First-principles data

compound & symmetry & case & theory & remark & result & lab value \\
\hline
lanthanum monoxide & Fm-3m, No. 225 & - & PBEsol & - & bulk modulus 141 GPa & - \\
palladium & - & -2% biaxial strain in the (001) plane & PET-OMAD-S (machine-learned potential) & - & energy relative to the unstrained cell 3.492 meV/atom; mean in-plane stress, positive in tension -2.119 GPa & - \\
MnCo2Ni & Pmma, No. 51 & - & MEAM (force field) & without LO-TO splitting & highest zone-center phonon frequency 283 cm-1 & - \\
CrVAs2Cl2 & P-6m2, No. 187 & - & rev-vdW-DF2 & - & calculated band gap 0.00 eV & - \\
GeSi2N4 & P21/m, No. 11 & +1.6% biaxial strain in the (001) plane & PET-OMAD-S+D3(BJ) (machine-learned potential) & - & energy relative to the unstrained cell 6.795 meV/atom; mean in-plane stress, positive in tension 6.128 GPa & - \\
CuIn2SbS2 & I-4m2, No. 119 & - & PET-MAD-S 1.6 (machine-learned potential) & - & elastic constant C44 27.86 GPa; Poisson's ratio (Hill average) 0.339; longitudinal speed of sound in a polycrystal 4.023 km/s; transverse speed of sound in a polycrystal 1.987 km/s; elastic Debye temperature 226.1 K & - \\
hafnium diselenide & - & free-standing 2D crystal, +4% biaxial strain in its plane & HSE06 & - & calculated band gap 1.73 eV & - \\
Na2KVF6 & Fm-3m, No. 225 & - & PBE & - & density of states within about 0.2 eV of the Fermi level 0.750 states/eV per atom; spin polarisation near the Fermi level 100 %; largest spin moment on one atom 2.034 μB & - \\
silica & P1, No. 1 & -1% biaxial strain in the (001) plane & PBEsol & - & mean electron effective mass 0.58 m_e & SiO2 (amorphous): electron mass 0.5 m_e (film, tunnelling effective mass, thermally grown thin oxide, Fowler-Nordheim tunnelling) \\
galena (lead sulfide) & - & +2.25% biaxial strain in the (001) plane & LDA & - & energy relative to the unstrained cell 12.71 meV/atom; mean in-plane stress, positive in tension 3.423 GPa & - \\
FeCr3S8 & R-3 & - & MACE-MPA-0 (machine-learned potential) & without LO-TO splitting & highest zone-center phonon frequency 328 cm-1 & - \\
Ti3N2O3 & Cmc21 & +2.4% biaxial strain in the (001) plane, other dimensions held & AM05 & - & mean electron effective mass 1.68 m_e & - \\
NiGa2Se4 & I-42m, No. 121 & - & PBE & - & density of states within about 0.2 eV of the Fermi level 0.619 states/eV per atom; spin polarisation near the Fermi level -60.63 %; largest spin moment on one atom 1.067 μB & - \\
Au2Si & P63/mmc, No. 194 & - & PBE & - & density of states within about 0.2 eV of the Fermi level 0.283 states/eV per atom & - \\
Ba2ScTaO6 & P4/mmm, No. 123 & -3.6% biaxial strain in the (001) plane & r2SCAN & - & volume 13.4 Å³/atom & - \\
Li & Fm-3m & +2% biaxial strain in the (111) plane & PBEsol & - & volume 20.8 Å³/atom & unstrained Li (Fm-3m): volume 21.35 Å³/atom (diffraction) \\
TiMoCSi & R3m, No. 160 & - & PET-OMat-S (machine-learned potential) & - & lowest optical phonon at the zone centre (negative if imaginary) 125.1 cm⁻¹ & - \\
MgPb4Se3Te2 & Cm & +2.25% shear strain between [100] and [010] & LDA & - & hole mass (harmonic mean over directions) 0.199 m_e & - \\
GeSi3 & R3m, No. 160 & +1.5% biaxial strain in the (0001) plane, other dimensions held & GFN1-xTB (tight binding) & - & energy relative to the unstrained cell 5.882 meV/atom; mean in-plane stress, positive in tension 2.666 GPa & - \\
C3Si5 & Cm, No. 8 & at 8 GPa & r2SCAN & - & density of states within about 0.2 eV of the Fermi level 0.281 states/eV per atom & - \\
LiAgCl2 & P4/mmm, No. 123 & - & PBEsol & - & volume 19.0 Å³/atom & - \\
MoRe3S4Te4 & R3m, No. 160 & - & r2SCAN & doubtful & density of states within about 0.4 eV of the Fermi level 0.248 states/eV per atom & - \\
Na2Te3 & Cmce, No. 64 & - & PBE+D3(BJ) & without LO-TO splitting & highest zone-center phonon frequency 173 cm-1 & - \\
aluminum antimonide & Immm, No. 71 & - & PBEsol & - & density of states within about 0.4 eV of the Fermi level 0.357 states/eV per atom; energy relative to the rocksalt structure 15.12 meV/atom & - \\
Au2PdPbO4 & I-4m2, No. 119 & - & PBEsol & - & density 11.55 g/cm³; mean distance to the nearest neighbour 2.167 Å; lattice constant a 4.449 Å; lattice constant c 11.21 Å; mean distance from the Au site to its 4 nearest neighbours 2.301 Å & - \\
GeSiO4 & F-43m, No. 216 & at 5 GPa & PBE+SOC & - & volume 18.5 Å³/atom & - \\
NbMoS4 & - & sheet & r2SCAN+SOC & - & work function 6.18 eV & - \\
BeCdZnSe3 & P3m1, No. 156 & - & PBEsol & - & volume 22.3 Å³/atom & - \\
In2GaAl3S9 & - & free-standing 2D crystal, on the lattice of In2GaSb3S9 & PBEsol & doubtful & ionization energy 6.76 eV & - \\
tin diselenide & - & free-standing 2D crystal, +2.4% biaxial strain in its plane & LDA & - & energy relative to the unstrained cell 11.15 meV/atom; mean in-plane stress, positive in tension 1.815 N/m & - \\
Be2LuN2Cl & P-6m2 & - & MS2 & - & mean electron effective mass 0.95 m_e & - \\
FeCoPd & P3m1 & - & PBEsol & - & volume 12.3 Å³/atom & - \\